DFT results

r2SCAN gives GeSi2C3 (P3m1) a density of electronic states g(E) within roughly 0.2 eV on either side of the Fermi level of 0.145 states/eV per atom. MEAM (force field) predicts that bcc Fe (#229) has a volume per atom of 12 A^3/atom. Measurements on it find a volume of 11.73 Å³/atom (diffraction). PBE predicts that cubic BaO3Ti has a volume per atom of 13 A^3/atom. Measurements on BaO3Ti (Pm-3m) find a volume of 12.86 Å³/atom (diffraction). HSEsol predicts that Al2GaO6Sc (#51) (Pmma order with 33% unlike pairs) has a calculated energy band gap of 4.3 eV. PBE gives GeNi8Si7 (#6) (+1.5% uniaxial strain along [100]) a volume per atom of 12 A^3/atom. PBE predicts that a 2D sheet of Bi3S3SbTe3 (-1% biaxial strain in its plane) (remark: doubtful) has a conduction band minimum below the vacuum level of 4.7 eV. HSEsol gives PbZrN2 (P3m1) (at 4.5 GPa) a calculated smallest valence-to-conduction band gap at the same k-point of 1.262 eV. PBEsol gives S2SeZn3 (#156) (at 4 GPa) a calculated smallest valence-to-conduction band gap at the same k-point of 1.492 eV. LDA gives AlGaO3 (#8) (-3% biaxial strain in the (010) plane) (remark: doubtful) a directional harmonic mean hole mass ⟨1/m_h*⟩⁻¹ of 0.996 m0. rev-vdW-DF2 gives BN2Sb (#35) an E_form of 0.2 eV per atom. PBE predicts that Ba2O6SnZr (#225) has a calculated smallest valence-to-conduction band gap at the same k-point of 3.801 eV. Experiment gives BaZr0.5Sn0.5O3 (alloy, Pm-3m) a band gap of 4.2 eV (UV-vis diffuse reflectance at room temperature). PBEsol predicts that BaO6PbZr2 (#8) (remark: doubtful) has a directional harmonic mean hole mass ⟨1/m_h*⟩⁻¹ of 1.628 m0. PBE predicts that AlGaIn2O6 (#187) has a directional harmonic mean hole mass ⟨1/m_h*⟩⁻¹ of 1.800 m0. SevenNet-l3i5 (machine-learned potential) predicts that B1 HNa has an E_form of -0.2 eV per atom. When it is measured, the formation enthalpy is -56 kJ/mol (298 K, calorimetry). r²SCAN+D3(BJ) gives In8SSe6Te (#8) (+0.8% biaxial strain in the (100) plane) a volume per atom of 30 A^3/atom. PBEsol predicts that PdPt2Si (#11) has an E_form of -0.4 eV per atom. PBEsol predicts that Ni4SiPd3 (Pm) has a volume per atom of 12 A^3/atom. PBE predicts that Cs2F6Ti (#164) (on the lattice of Tl2TiF6) has a K_0 of 39 GPa. LDA gives GeSe4Sn3 (#6) a calculated energy band gap of 0.5 eV. MACE-MPA-0 (machine-learned potential) predicts that Na2NbO6Sb (#148) (R-3 order with 100% unlike pairs) has a G_H of 34.66 GPa, an E_VRH of 88.92 GPa, a highest phonon frequency at q = 0 for the cell used in the calculation of 699.4 cm-1, a total-energy difference E − E(ordered R3) of 4.884 meV/atom, a Poisson's ratio ν_H in the Hill approximation of 0.283 and a speed of sound (longitudinal, polycrystalline) of 5.117 km/s. LDA gives half-Heusler BiLuPt (remark: doubtful) a density of electronic states g(E) within roughly 0.2 eV on either side of the Fermi level of 0.057 states/eV per atom. PBE predicts that Ag6BSi2 (#189) has a ρ of 8.240 g/cm^3, a mean nearest-neighbour distance of 2.552 Å, a cell length a of 7.584 Å, a cell parameter along the c axis of 2.889 Å and a mean first-shell distance ⟨R⟩ for the Ag site of 2.844 Å. PET-OMat-S (machine-learned potential) predicts that Co3Ni2Si10 (C2/m) (+1% uniaxial strain along [001]) has a volume per atom of 13 A^3/atom. PBE gives InGaAs2 (R-3m) (+1.6% biaxial strain in the (0001) plane, other dimensions held) a calculated energy band gap of 0.0 eV. In the lab, Ga0.5In0.5As (alloy, F-43m) shows a band gap of 0.72 eV (polycrystal, 300 K, direct, n = 5e16 to 2.5e18 cm-3, photoconductivity).